Calculated properties

NaZr2TiF11 in C2/m by r²SCAN → a-axis lattice constant 9.206 angstrom, unit-cell edge length b 6.782 angstrom, unit-cell edge length c 7.842 angstrom
orthorhombic calcium ferrate(IV) by r2SCAN+rVV10 → density of states within about 0.4 eV of the Fermi energy 0.175 states/eV per atom, spin polarization near the Fermi level 3.86 %, maximum site-projected spin moment 3.246 μB; vs expt.: ordered moment 3.5 μB (for Fe, the larger of two Fe moments, in a spiral model, at 15 K, by neutron diffraction, on a powder)
VIr3 in Pm-3m, Pt substituting for V, 1 in 8 by GGA-PBEsol → density of states within about 0.4 eV of the Fermi energy 0.731 states/eV per atom
cubic MnTiF6 (manganese(II) hexafluorotitanate) in Fm-3m by GGA-PBEsol → enthalpy of formation -3.0 eV per atom
ScPoBr in Pmmn, sheet, 1 layer by BEEF-vdW → electron affinity 4.7 eV
monoclinic Ba3Sr3Ir3Al2Ga in Cm by HSE06 → volume per atom 35 Å³/atom
tetragonal Ba3Lu2O6 (101) surface in I4/mmm, 12.6 Å slab by HISS+SOC (remark: doubtful: it includes the strain energy of another functional's geometry) → γ_surf 0.7 J m-2
orthorhombic FeCo5 (010) surface in Cmmm, 10.5 Å slab by SevenNet-0 (machine-learned potential) → γ_surf 2.1 J m-2
Ti4MnIr, (110) film, approx. thickness 8 Å, Co instead of the outermost Ir by GGA-PBEsol → mean nearest-neighbour distance 2.445 angstrom, distance between the outermost atomic planes 6.406 angstrom, nearest-neighbor distance between a substituted site and the rest of the film 2.415 angstrom
tetragonal ScTa4Fe5 (101) surface in P4/mmm, 8.9 Å slab by HSE06 (remark: doubtful: it includes the strain energy of another functional's geometry) → γ_surf 2.6 J m-2
Mg3Pd12Al in P4/mmm, neutral Mg vacancy (site 1 of 2), 32-atom cell by GGA-PBEsol → density of states within about 0.4 eV of the Fermi energy 0.855 states/eV per atom
monoclinic NbVO5 in P21/m by HSE06 → calculated band-gap energy 3.5 eV
rhombohedral In3Se4 in R-3m, sheet, 1 ML by r2SCAN+D3(BJ)-ATM+SOC → density of states within about 0.2 eV of the Fermi energy 0.163 states/eV per atom
tetragonal NbMo2 (110) surface in I4/mmm, 13.4 Å slab by GGA-PBEsol → E_vac − EF 4.5 eV
V2Ni13 in P-1, (100) surface, 8.5 Å film by PET-OMat-S (machine-learned potential) → γ_surf 2.5 J m-2
pyrite-type ruthenium oxide, Sr_Ru defect, 1 of 8 replaced by r2SCAN+D3(BJ) → density of states within about 0.4 eV of the Fermi energy 0.593 states/eV per atom
WMo2Se6, neutral Mo vacancy (site 1 of 2) in a sheet, 27-atom cell, from the pure elements by GGA-PBEsol → defect formation energy 5.9 eV
FeIr2Pt, (100) film, thickness t ≈ 8 Å by MS-B86bl → density of states within about 0.2 eV of the Fermi energy 0.958 states/eV per atom, spin polarization near the Fermi level -12.38 %, maximum site-projected spin moment 3.209 μB
rhombohedral Na2TiTeO6 in R3, F_O defect (site 2 of 2), 1 of 18 replaced by GGA-PBEsol → net μ_spin per cell 0.995 μB, maximum site-projected spin moment 0.140 μB
orthorhombic Mg2MnGaN4 in Pmn21 by GGA-PBEsol → bulk modulus K 150 GPa
B19 MoRh (100) surface in Pmma, 11.0 Å slab by HSE03 → calculated band-gap energy 0.0 eV; vs expt.: bulk MoRh (phase not stated): band gap 0 eV (a metal, no gap)
trigonal Mg6RhAg2 in P-3m1 by vdW-DF (remark: doubtful: it includes the strain energy of another functional's geometry) → enthalpy of formation -0.2 eV per atom
L12 Fe3Ga, Co_Ga defect, 1 of 8 replaced by r²SCAN → substitution energy E_sub 1.1 eV
tetragonal Au4Sn in I4/m by PET-OMat-S (machine-learned potential) → Hill shear modulus 12.02 GPa, E_VRH 34.73 GPa, elastic modulus C11 114.4 GPa, elastic modulus C12 92.79 GPa, elastic modulus C13 101.8 GPa, elastic modulus C33 124.2 GPa
monoclinic Sr2LaCu9 in C2/m by r²SCAN → density of states within about 0.4 eV of the Fermi energy 0.504 states/eV per atom
orthorhombic W7Ag in Cmmm by HSE06 → calculated band-gap energy 0.0 eV
alpha-SrSiO3 in C2/c, Se substituting for Si (site 2 of 2), 1 in 6 by PBE0 → calculated largest Eg near the Fermi energy 4.750 eV, calculated occupied-unoccupied gap 4.750 eV
BaPdAs, (11-20) film, approx. thickness 9 Å, Co instead of the outermost Pd by GGA-PBEsol → total magnetic moment per atom 0.4 Bohr magnetons per atom
BeCdZnTe3 in P3m1, (11-20) surface, 4.3 Å film by HSE12 → calculated band-gap energy 3.5 eV
Ca3Ag2 in P4/mbm, (100) surface, 8.0 Å film by r2SCAN+SOC (remark: doubtful) → density of states within about 0.2 eV of the Fermi energy 0.830 states/eV per atom
hexagonal FeCo4Pt in P6/mmm by GGA-PBEsol (remark: without LO-TO splitting) → highest-frequency Γ mode without LO–TO splitting 305 cm⁻¹
cubic MgYPdAu (110) surface in F-43m, 9.6 Å slab by r2SCAN+SOC → E_vac − EF 3.3 eV